According to r2SCAN, CoSb2 (Pa-3) (remark: doubtful: it includes the strain energy of another functional's geometry) has an energy relative to the Pnnm structure of 173.5 meV/atom.

According to rVV10, MoNbSe₄ (Cm) has a density of states within about 0.2 eV of the Fermi level of 0.600 states/eV per atom.

At the MACE-MPA-0 (machine-learned potential) level, Sn₃Ti₂O₁₀ (P4₂/mnm) shows an elastic Debye temperature of 574.0 K.

According to PBE+U, RhPdEuGe₂ (P4/nmm) has a net moment of 1.41 μB/atom.

According to r2SCAN, Ti2GaC MAX phase (P63/mmc) (+5.4% shear strain between [0001] and [11-20]) has a density of states within about 0.2 eV of the Fermi level of 0.311 states/eV per atom.

According to rSCAN, HfZrN2 (C2/m) (C2/m order with 50% unlike pairs) (remark: doubtful: it includes the strain energy of another functional's geometry) has an energy of formation of -2.01 eV/atom.

At the HSE06 level, ScYB₂S₆ (R-3) shows a theoretical smallest direct gap of 3.180 eV.

According to PET-OMat-S+D3(BJ) (machine-learned potential), SrH₄O₃ (Pmc2₁) (-1.6% biaxial strain in the (100) plane) has an energy relative to the unstrained cell of 1.145 meV/atom and a mean in-plane stress, positive in tension of -1.223 GPa.

At the SCAN level, Gd₂CuO₄ (gadolinium cuprate) (I4/mmm) shows a largest spin moment on one atom of 6.828 μB.

According to PBEsol, ZnCdGe₂O₆ (R3) has a lowest optical phonon at the zone centre (negative if imaginary) of 109.3 cm⁻¹, a mean electronic relative permittivity of 4.562, a long-wavelength refractive index (mean over directions) of 2.136 and a birefringence (extraordinary less ordinary index) of -0.026.

When CdAu (Pm-3m) is measured, the volume is 18.30 Å³/atom (diffraction). At the PBE+D3(BJ) level, CdAu (P6₃/mmc) shows a volume of 22.0 Å³/atom.

According to MACE-MPA-0 (machine-learned potential), In₃Cu (P4/mmm) has a volume of 22.6 Å³/atom.

According to revPBE, AlAg (P-6m2) has a density of states within about 0.2 eV of the Fermi level of 0.252 states/eV per atom and a mean Fermi velocity of 10.27 10⁵ m/s.

According to PW91, Al₂NiCo (P4/mmm) (+4.5% shear strain between [100] and [001]) has a density of states within about 0.2 eV of the Fermi level of 0.457 states/eV per atom, a mean Fermi velocity of 4.864 10⁵ m/s, a spin polarisation near the Fermi level of 20.21 % and a largest spin moment on one atom of 0.532 μB.

At the GFN1-xTB (tight binding) level, NiCoSi₄ (C2/m) (-3.6% uniaxial strain along [100]) shows a volume of 14.0 Å³/atom.

When InSb (F-43m) is measured, the formation enthalpy is -30.5 kJ/mol, or -0.158 eV/atom (298.15 K). According to r2SCAN, InSb (indium antimonide) (Pmmn) (remark: doubtful: it includes the strain energy of another functional's geometry) has an energy of formation of -0.03 eV/atom.

At the HSEsol level, Al5As4Sb (I-4m2) (+0.5% biaxial strain in the (001) plane) shows a theoretical smallest direct gap of 1.839 eV.

Experimentally, Al2O3 (Pna21) has a = 4.834, b = 8.31, c = 8.935 Å (diffraction, on the paper's own axes) and a density of 3.72 g/cm³ (κ). According to PBE, Al₂O₃ (aluminum oxide) (Pna2₁) has a lattice constant a of 4.885 Å, a lattice constant b of 8.397 Å, a lattice constant c of 9.029 Å, a density of 3.658 g/cm³, a mean distance to the nearest neighbour of 1.814 Å and a shortest distance from O to its first shell of neighbours of 1.758 Å.

At the vdW-DF-C09 level, TaAs₂ (tantalum diarsenide) (I4/mmm) (on the lattice of WAs2) shows a density of states within about 0.2 eV of the Fermi level of 0.720 states/eV per atom.

According to PBEsol, B₄AlNAs₄ (R3m) has a bulk modulus of 144 GPa.

At the PBE level, a sheet of TiZrHf₂N₄Br₄ (+2.25% biaxial strain in its plane) (remark: doubtful) shows an ionization energy of 6.51 eV.

According to PBEsol+D3(BJ), cubic perovskite BiAlO3 (Pm-3m) (at 2 GPa) has a volume of 10.3 Å³/atom.

According to PBE, Zn₂MgO₃ (Cmc2₁) has a mean electron mass of 0.23 m_e.

According to WC, GaB₃P₄ (P-43m) has a theoretical smallest direct gap of 0.235 eV.